Computed values

Task: estimate the HSEsol result for a Ni substitutional on Al (NiAl) (site 3 of 3) in tetragonal Ag<sub>4</sub>Al<sub>3</sub> (space group I4mm) (1 of 15 replaced) (remark: doubtful).
Answer: density of states within about 0.4 eV of the Fermi level 0.251 states/eV per atom

Q: What does hybrid DFT (HSE06) give for a neutral Au vacancy (VAu) in trigonal Pd<sub>7</sub>Au<sub>2</sub> (space group P-31m) (periodic cell with 27 atoms)?
A: The density of states within about 0.4 eV of the Fermi level is 1.069 states/eV per atom.

Task: estimate the hybrid DFT (HSE06) result for the (10-10) face of hexagonal VAl<sub>5</sub> (space group P6<sub>3</sub>22) (4.2 Å thin film).
Answer: work function 4.07 eV

Q: What does DFT (PBEsol) give for the (001) surface of OsAl2 (space group I4/mmm) (16.6 Å film)?
A: The work function is 3.29 eV.

Task: estimate the SevenNet-0 (machine-learned potential) result for a neutral La vacancy (VLa) in orthorhombic LaLuAl<sub>2</sub>O<sub>6</sub> (space group Imm2) (relative to the pure elements, supercell of 40 atoms).
Answer: formation energy 11.90 eV

Q: What does DFT (PBEsol) give for Bi2Fe4O9 (space group Pbam) (remark: not the ground state)?
A: The density of states within about 0.4 eV of the Fermi level is 0.585 states/eV per atom, the spin polarisation near the Fermi level is -61.48 % and the largest spin moment on one atom is 3.445 μB.
Experimentally, it has an ordered moment of 3.73 μB (single crystal, for Fe, 15 K, single-crystal neutron diffraction).

Task: estimate the DFT (PBEsol) result for a (001) slab of LaCuIn<sub>2</sub> (about 11 Å thick, orientation given in the ordered crystal's axes, with gallium in place of the outermost indium).
Answer: mean distance to the nearest neighbour 2.773 Å, height between the outermost atoms 9.525 Å and distance from a replaced site to the nearest atom of the rest of the film 2.660 Å

Task: estimate the r2SCAN+D3(BJ) result for a neutral S-on-Sn antisite (SSn) (site 2 of 2) in trigonal Hf<sub>3</sub>Sn<sub>2</sub>S<sub>3</sub>Se<sub>7</sub> (space group P3m1) (periodic cell with 45 atoms).
Answer: mean outward shift of the defect site's first shell of neighbours -0.105 Å and largest shift of a host atom 0.111 Å

Q: What does DFT (PBEsol) give for trigonal UV<sub>2</sub>O<sub>6</sub> (space group P-31m)?
A: The lattice constant a is 4.927 Å and the lattice constant c is 4.808 Å.
Experimentally, it has a = 4.986, c = 4.755 Å (diffraction).

Q: What does PBEsol+DMFT give for a neutral W vacancy (site 2 of 2) in TiNbW2N4 (space group Amm2) (24-atom cell)?
A: The largest lasting moment of a d shell in the paramagnet is 0.063 μB and the largest instantaneous moment of a d shell is 1.581 μB.

Q: What does DFT (r2SCAN) give for the (100) face of orthorhombic ordered In<sub>0.4</sub>Ga<sub>0.6</sub>As<sub>0.6</sub>Sb<sub>0.4</sub> (space group Imm2) (4.2 Å thin film)?
A: The ionization energy is 5.21 eV.

Task: estimate the r2SCAN+rVV10 result for the (100) face of orthorhombic BaCaZnP<sub>2</sub> (space group Cmc2<sub>1</sub>) (6.3 Å thin film).
Answer: ionization energy 3.55 eV

Task: estimate the DFT (PBEsol) result for monoclinic LaCrOSe<sub>2</sub> (space group C2/m).
Answer: density of states within about 0.2 eV of the Fermi level 0.087 states/eV per atom, spin polarisation near the Fermi level 60.45 % and largest spin moment on one atom 2.857 μB

Q: What does DFT (PBEsol) give for monoclinic La<sub>4</sub>H<sub>3</sub>F<sub>9</sub> (space group Cm)?
A: The formation energy is -3.24 eV/atom.

Q: What does r2SCAN+SOC give for the (001) face of orthorhombic MgScPt (space group Pnma) (12.4 Å thin film)?
A: The density of states within about 0.2 eV of the Fermi level is 0.611 states/eV per atom.

Task: estimate the DFT (r2SCAN) result for monoclinic Cs<sub>3</sub>IrF<sub>6</sub> (space group C2/m).
Answer: formation energy -2.50 eV/atom

Task: estimate the DFT (PBEsol) result for a neutral K-on-Cs antisite in CsKO (space group C2/m) (36-atom cell).
Answer: mean outward shift of the defect site's first shell of neighbours -0.002 Å and largest shift of a host atom 0.033 Å

Task: estimate the DFT (PBEsol) result for an As substitutional on Se (As<sub>Se</sub>) (next to 1 Hf and 2 Ti) in a sheet of Hf<sub>2</sub>Ti<sub>2</sub>VSe<sub>10</sub> (10% As doping) (remark: doubtful).
Answer: work function 5.31 eV

Task: estimate the DFT (PBEsol) result for an As substitutional on Si (AsSi) (next to 8 Fe and 2 Si) in tetragonal Fe<sub>5</sub>Si<sub>3</sub> (space group I4/mcm) (1 of 12 replaced).
Answer: density of states within about 0.4 eV of the Fermi level 0.884 states/eV per atom, spin polarisation near the Fermi level -36.38 %, net spin moment of the cell 29.84 μB and largest spin moment on one atom 1.867 μB

Task: estimate the mBEEF result for an Ir substitutional on Pt (IrPt) (next to 6 Al and 3 Zr) in hexagonal ZrPtAl (space group P-62c) (1 of 12 replaced).
Answer: density of states within about 0.4 eV of the Fermi level 0.491 states/eV per atom

Q: What does DFT (PBEsol) give for orthorhombic Sr<sub>2</sub>IrGe (space group Amm2)?
A: The lattice constant a is 4.298 Å, the lattice constant b is 4.690 Å and the lattice constant c is 10.80 Å.

Task: estimate the HISS result for the (11-20) face of hexagonal Zr<sub>2</sub>TiN (space group P6<sub>3</sub>/mmc) (4.8 Å thin film).
Answer: density of states within about 0.2 eV of the Fermi level 0.542 states/eV per atom

Q: What does optPBE-vdW give for a neutral S vacancy (VS) (site 2 of 2) in rhombohedral Y<sub>8</sub>As<sub>3</sub>PS<sub>4</sub> (space group R-3m) (relative to the pure elements, supercell of 32 atoms) (remark: doubtful: it includes the strain energy of another functional's geometry)?
A: The formation energy is 4.68 eV.

Q: What does DFT (LDA) give for a neutral P vacancy (VP) (site 1 of 4) in orthorhombic InGa<sub>6</sub>P<sub>7</sub> (space group Imm2) (relative to the pure elements, supercell of 28 atoms) (remark: doubtful: it includes the strain energy of another functional's geometry)?
A: The formation energy is 3.47 eV.

Q: What does DFT (PBEsol) give for La2FeSnO6 (11-20) (space group #148) (11.6 Å thick) (remark: not the ground state)?
A: The largest spin moment on one atom is 3.663 μB.

Task: estimate the DFT (r2SCAN) result for rhombohedral HfSnS<sub>2</sub> (space group R-3m).
Answer: theoretical band gap 0.00 eV

Task: estimate the HSEsol result for rhombohedral ordered Mg<sub>0.4</sub>Zn<sub>0.6</sub>S<sub>0.6</sub>Te<sub>0.4</sub> (space group R3m).
Answer: theoretical smallest direct gap 1.447 eV

Task: estimate the r2SCAN+D3(BJ) result for a neutral Sb vacancy (VSb) in cubic LiScRhSb (space group F-43m) (relative to the pure elements, supercell of 64 atoms) (remark: doubtful).
Answer: formation energy 4.88 eV

Q: What does DFT (r2SCAN) give for the (10-10) face of trigonal TiMoN<sub>2</sub> (space group P-3m1) (9.8 Å thin film)?
A: The work function is 4.20 eV.

Task: estimate the DFT (PBEsol) result for the (11-20) surface of CoPdNi4 (space group P3m1) (6.3 Å film).
Answer: net magnetic moment 0.82 μB/atom

Q: What does HSE12 give for the (110) surface of WTiO4 (space group I41md) (9.5 Å film) (remark: doubtful: it includes the strain energy of another functional's geometry)?
A: The surface energy is 0.71 J/m2.

Task: estimate the hybrid DFT (HSE06) result for a neutral P vacancy (Vac<sub>P</sub>) in cubic V<sub>3</sub>P (space group Pm-3n) (periodic cell with 32 atoms) (remark: doubtful: the average over energy may be far from the value at the Fermi level itself, and can even change the other way).
Answer: density of states within about 0.4 eV of the Fermi level 0.546 states/eV per atom